DFT results

GeMoO$_5$ (space group C2/m, #12) by r2SCAN+rVV10 => ΔH$_f$ -1.9 eV/atom
VPO5 (space group P21/m) by DFT-r2SCAN => ΔH$_f$ -2.3 eV/atom [lab value: VPO5 (phase not stated): formation enthalpy = -1658.5 kJ/mol (298 K)]
MgSc$_2$SiN$_4$ (space group P2$_1$/m, #11) by DFT-r2SCAN => ΔH$_f$ -1.5 eV/atom
TiNbSn2 (space group P2/m) by DFT-r2SCAN => ΔH$_f$ -0.2 eV/atom
Ni$_2$Sc$_2$O$_5$ (space group P$\bar{1}$, #2) by r2SCAN+U => ΔH$_f$ -2.7 eV/atom
W$_2$Ge (space group P4/nmm, #129) by DFT-r2SCAN => ΔH$_f$ 0.1 eV/atom
AgAlO$_2$ (space group I$\bar{4}$m2, #119) by DFT-r2SCAN => ΔH$_f$ -2.0 eV/atom
Mg2Ta8VBe36C28 (space group P4/mmm) by DFT-r2SCAN => ΔH$_f$ -0.3 eV/atom
Ca2Bi2(PO4)3Cl (space group P1) by r2SCAN+rVV10 => ΔH$_f$ -2.5 eV/atom
MoNi$_2$ZnP$_3$ (space group Pm, #6) by r2SCAN+rVV10 => ΔH$_f$ -0.5 eV/atom
RuPd$_{15}$Be$_{16}$ (space group Fm$\bar{3}$m, #225) by DFT-r2SCAN => ΔH$_f$ -0.6 eV/atom
SrNb$_2$O$_5$ (space group Pmmm, #47) by DFT-r2SCAN => ΔH$_f$ -2.8 eV/atom
In$_3$C (space group P$\bar{3}$m1, #164) by DFT-r2SCAN => ΔH$_f$ 0.6 eV/atom
Na3BiNi2O6 (space group C2/m) by r2SCAN+U => ΔH$_f$ -1.5 eV/atom
Fe$_{14}$O$_{21}$·2H$_2$O (space group C2, #5) by r2SCAN+U+rVV10 => ΔH$_f$ -1.6 eV/atom
SrMgTe$_2$ (space group P$\bar{3}$m1, #164) by r2SCAN+rVV10 => ΔH$_f$ -1.5 eV/atom
Y$_2$Sc$_3$Ni$_3$ (space group P2$_1$/c, #14) by DFT-r2SCAN => ΔH$_f$ -0.3 eV/atom
WS2 (space group Pnma) by DFT-r2SCAN => ΔH$_f$ -0.7 eV/atom [lab value: WS2 (P63/mmc): formation enthalpy = -259.4 kJ/mol (thermochemical tables)]
Mg$_2$MnRuN$_4$ (space group I$\bar{4}$, #82) by DFT-r2SCAN => ΔH$_f$ -0.4 eV/atom
NaCl-type BaO, spin-unpolarized by DFT-r2SCAN => ΔH$_f$ -2.8 eV/atom [lab value: BaO (Fm-3m): formation enthalpy = -133.4 kcal/mol (heat of oxidation per mole of metal)]
MoS$_3$ (space group Cm, #8) by r2SCAN+rVV10 => ΔH$_f$ -0.7 eV/atom [lab value: MoS3 (phase not stated): formation enthalpy = -61 kcal/mol (298 K)]
MoSiO$_5$ (space group P4/n, #85) by r2SCAN+rVV10 => ΔH$_f$ -2.5 eV/atom
Rh$_7$IrAl$_8$ (space group P4/mmm, #123) by DFT-r2SCAN => ΔH$_f$ -1.2 eV/atom
Y3VPd12 (space group Im-3m) by DFT-r2SCAN => ΔH$_f$ -0.7 eV/atom